DFT results

Calculations on SmCoSi [P4/nmm, no. 129] (external pressure of 3 GPa) with PBEsol+SOC yield a magnetization M of 2.0 μB/atom. With HSE06, we obtain for GeHfO3 [R3m] an E$_{f}$ of -2.6 eV atom⁻¹. Calculations on Cs$_{2}$TaI$_{6}$ [P$\bar{3}$m1, no. 164] with MS-PBEl (remark: doubtful: it relaxed to a cell whose proportions differ from the given one's by over 8%) yield a DOS within ~0.2 eV of E$_{F}$ of 1.334 states/eV per atom. With PET-MAD-S 1.6 (machine-learned potential), we obtain for Ba4SnH10 [I4/m] a volume per atom of 19 Å3/atom. Calculations on Pt$_{2}$AgCu$_{3}$Al$_{2}$ [R3m, no. 160] with PBEsol yield an E$_{f}$ of -0.4 eV atom⁻¹. Calculations on Ca$_{6}$Zn$_{2}$N [Fm$\bar{3}$m, no. 225] with AM05 (remark: doubtful) yield a DOS within ~0.2 eV of E$_{F}$ of 0.853 states/eV per atom. Calculations on MgCoO$_{2}$ [Pmmm, no. 47] with SevenNet-l3i5 (machine-learned potential) yield a volume per atom of 10 Å3/atom. Calculations on HfTaCoSi2 [I-4m2] with SevenNet-0 (machine-learned potential) yield an E$_{f}$ of -0.5 eV atom⁻¹. Calculations on Cu4MnSi2S7 [C2] with LDA (remark: doubtful: it includes the strain energy of another functional's geometry) yield an E$_{f}$ of -0.5 eV atom⁻¹. Calculations on NbWS$_{2}$Se$_{2}$ [P$\bar{3}$m1, no. 164] with r2SCAN+D3(BJ)-ATM yield a volume per atom of 20 Å3/atom. Calculations on YSc3Pd8Cu4 [Immm] (+0.75% uniaxial strain along [001]) with PBEsol yield a volume per atom of 15 Å3/atom. With vdW-DF-C09, we obtain for C4H12Cl2PtS2 [P21/c] (at 1 GPa) an electron effective mass of 1.36 m_e. With PET-OMat-S (machine-learned potential), we obtain for Ni2CoCuIn8 [P422] a Hill-averaged shear modulus G$_{H}$ of 19.86 GPa, a Young's modulus (Voigt–Reuss–Hill average) of 53.80 GPa, a stiffness matrix element C11 of 104.3 GPa, a stiffness matrix element C12 of 65.40 GPa, a stiffness matrix element C13 of 47.41 GPa and a stiffness matrix element C33 of 61.27 GPa. Calculations on Mg2Ga [P-62c] (at 8 GPa) with AM05 yield a DOS within ~0.4 eV of E$_{F}$ of 0.310 states/eV per atom. With PBEsol, we obtain for ordered TiFeIrAl$_{0.5}$Ga$_{0.5}$ [P$\bar{4}$m2, no. 115] an E$_{f}$ of -0.8 eV atom⁻¹. Calculations on ordered MgS$_{0.2}$Se$_{0.2}$Te$_{0.6}$ [R3m, no. 160] with GW (G0W0 from r2SCAN) yield a computed energy band gap of 3.2 eV. With LDA, we obtain for B4 magnesium sulfide a stiffness matrix element C33 of 71.86 GPa, a stiffness matrix element C44 of 17.85 GPa, a VRH Poisson's ratio of 0.370, an isotropic aggregate V$_{P}$ of 6.236 km/s, a transverse sound velocity v$_{t}$ of the polycrystalline aggregate of 2.833 km/s and an elastic Debye temperature θ$_{D}$ of 337.7 K. With HSE06, we obtain for CsVN$_{2}$ [Fd$\bar{3}$m, no. 227] a computed energy band gap of 1.3 eV. Calculations on FeCoPd$_{6}$ [P4/mmm, no. 123] ((001) plane strained biaxially by -2.25%) with r²SCAN yield a DOS within ~0.2 eV of E$_{F}$ of 0.691 states/eV per atom, an electron spin polarization in an energy window around E$_{F}$ of -49.65 %, a largest single-site spin moment (m$_{max}$) of 3.572 Bohr magnetons, a μ$_{orb}$ of the most magnetic element of 0.052 Bohr magnetons, a strain-induced change in total energy of 9.775 meV atom⁻¹ and an average in-plane stress (tensile positive) of -4.982 GPa. With r2SCAN+D3(BJ), we obtain for ordered WReS$_{2.5}$Te$_{1.5}$ [P3m1, no. 156] ((0001) plane strained biaxially by +2%) a volume per atom of 21 Å3/atom. Calculations on C$_{14}$H$_{4}$S$_{12}$ [P$\bar{1}$, no. 2] (external pressure of 6 GPa) with rVV10 (remark: doubtful: it relaxed to a cell whose proportions differ from the given one's by over 8%) yield a volume per atom of 12 Å3/atom. Experimentally, C14H4S12 (P-1) at ambient pressure has a volume of 15.67 Å³/atom (292 K, diffraction). Calculations on Ta$_{5}$Mo [Cmmm, no. 65] with MACE-MPA-0 (machine-learned potential) yield an E$_{f}$ of -0.1 eV atom⁻¹. With HISS, we obtain for hexagonal MnNiSi (external pressure of 1.5 GPa) (remark: doubtful) a volume per atom of 12 Å3/atom. Calculations on Ba$_{2}$SO [Pmma, no. 51] with WC yield an E$_{f}$ of -2.4 eV atom⁻¹.